DFT results

| Formula | Symmetry | Case | expt. | Theory | Remark | Result |
|---|---|---|---|---|---|---|
| AgF2H | P6_3/mmc | +1.6% biaxial strain in the (0001) plane | - | GLLB-SC | doubtful: the differences between the cells may be largely numerical noise or rounding | hole effective mass mh* harmonically averaged over directions 4.976 mₑ |
| K4Pb4As2SbP | Cm | - | - | r²SCAN | - | hole effective mass mh* harmonically averaged over directions 0.479 mₑ |
| Ag4O4STe | P2_13 | at 20 GPa | - | r²SCAN | - | hole effective mass mh* harmonically averaged over directions 2.270 mₑ |
| BiInSSe2 | P3m1 | - | - | optB88-vdW | - | hole effective mass mh* harmonically averaged over directions 0.511 mₑ |
| CdN2Ti | I-42d | - | - | r²SCAN | - | hole effective mass mh* harmonically averaged over directions 0.980 mₑ; Hill shear modulus 49.43 GPa; E_Hill 133.7 GPa; elastic tensor component C11 204.5 GPa; elastic tensor component C12 123.2 GPa |
| MgScInSiO6 | R3 | - | - | HSE | doubtful | hole effective mass mh* harmonically averaged over directions 1.740 mₑ |
| MoO8WZr | Cm | -0.75% uniaxial strain along [010] | - | GGA-PBEsol | doubtful | hole effective mass mh* harmonically averaged over directions 1.988 mₑ |
| HfO4Si | Cmmm | - | - | GGA-PBEsol | - | hole effective mass mh* harmonically averaged over directions 1.650 mₑ |
| InAlS2Se | Cmc21 | -1.5% biaxial strain in the (010) plane | - | LMBJ | doubtful | hole effective mass mh* harmonically averaged over directions 1.135 mₑ |
| CsO5RbSb2 | P1 | on the lattice of CsRbBi2O5 | - | MS-PBEl | doubtful | hole effective mass mh* harmonically averaged over directions 3.385 mₑ |
| Br6InPbSc | P312 | - | - | r²SCAN | - | hole effective mass mh* harmonically averaged over directions 1.554 mₑ; Hill shear modulus 4.52 GPa; E_Hill 12.38 GPa; elastic tensor component C11 29.14 GPa; elastic tensor component C12 21.01 GPa |
| Au2MoO4 | Fd-3m | - | - | GGA-PBEsol | - | hole effective mass mh* harmonically averaged over directions 2.122 mₑ |
| Cl6Mg2Pb | P-31m | -1.5% biaxial strain in the (0001) plane | - | r²SCAN | doubtful | hole effective mass mh* harmonically averaged over directions 1.253 mₑ |
| LaO4Sb | I4_1/a | - | - | HSE | doubtful | hole effective mass mh* harmonically averaged over directions 1.267 mₑ |
| ordered Hf0.75Zr0.25O2 | I-42m | - | - | LAK | doubtful | hole effective mass mh* harmonically averaged over directions 1.302 mₑ |
| TeO3 | R-3c | -2.4% uniaxial strain along [0001], other dimensions held | - | GGA-PBEsol | - | hole effective mass mh* harmonically averaged over directions 2.305 mₑ; E_strained − E_unstrained 5.564 meV atom⁻¹; uniaxial normal stress (compression negative) -6.418 GPa |
| CH6BF4N3 | R3m | - | - | r²SCAN | doubtful | hole effective mass mh* harmonically averaged over directions 4.011 mₑ |
| orthorhombic Br3CsPb | - | - | hole mass 0.24 m_e (single crystal, angle-resolved photoelectron spectroscopy) | GGA-PBEsol | - | hole effective mass mh* harmonically averaged over directions 1.410 mₑ |
| CCl2F3I | Cmce | - | - | rVV10 | - | hole effective mass mh* harmonically averaged over directions 1.294 mₑ |
| H6PdSr | R-3m | - | - | r²SCAN | - | hole effective mass mh* harmonically averaged over directions 0.436 mₑ; median of the energy distribution of optical transitions 5.290 eV |
| C18H16O4S2 | P2_1/c | at 4 GPa | - | DFT-LDA | - | hole effective mass mh* harmonically averaged over directions 1.478 mₑ |
| AgF6Rb2Tl | C2/m | - | - | r²SCAN | doubtful | hole effective mass mh* harmonically averaged over directions 1.861 mₑ |
| C12H9NOS2 | P2_1/c | at 2 GPa | - | DFT-LDA | - | hole effective mass mh* harmonically averaged over directions 1.555 mₑ |
| LaO6Sc3 | Imm2 | -1% biaxial strain in the (010) plane | - | r²SCAN | - | hole effective mass mh* harmonically averaged over directions 1.107 mₑ; E_strained − E_unstrained 2.881 meV atom⁻¹; average in-plane normal stress (+ tensile, − compressive) -3.448 GPa |
| Xe | Im-3m | - | - | r²SCAN | doubtful | hole effective mass mh* harmonically averaged over directions 2.124 mₑ |
| Cs2TlRhCl6 | Fm-3m | - | - | r²SCAN | doubtful | hole effective mass mh* harmonically averaged over directions 3.799 mₑ |
| PtSSe | P6_3mc | on the lattice of HfSSe | - | DFT-LDA | - | hole effective mass mh* harmonically averaged over directions 1.361 mₑ |
| CdLi2Se3SiTe | Cm | - | - | MS2 | - | hole effective mass mh* harmonically averaged over directions 1.041 mₑ |
| CaGa4O7 | C2/c | +1.6% uniaxial strain along [100] | - | r²SCAN | doubtful | hole effective mass mh* harmonically averaged over directions 1.784 mₑ |
| AsF4 | P1 | - | - | rev-vdW-DF2 | doubtful | hole effective mass mh* harmonically averaged over directions 4.355 mₑ |
| Au2CaGeS2Se2 | C2 | - | - | r2SCAN+D3(BJ) | - | hole effective mass mh* harmonically averaged over directions 0.596 mₑ |
| CuGdSTe | R-3m | +1% uniaxial strain along [0001] | - | GGA-PBEsol | - | hole effective mass mh* harmonically averaged over directions 0.517 mₑ; maximum local spin moment 6.749 μ_B; E_strained − E_unstrained 0.377 meV atom⁻¹; uniaxial normal stress (compression negative) 0.617 GPa |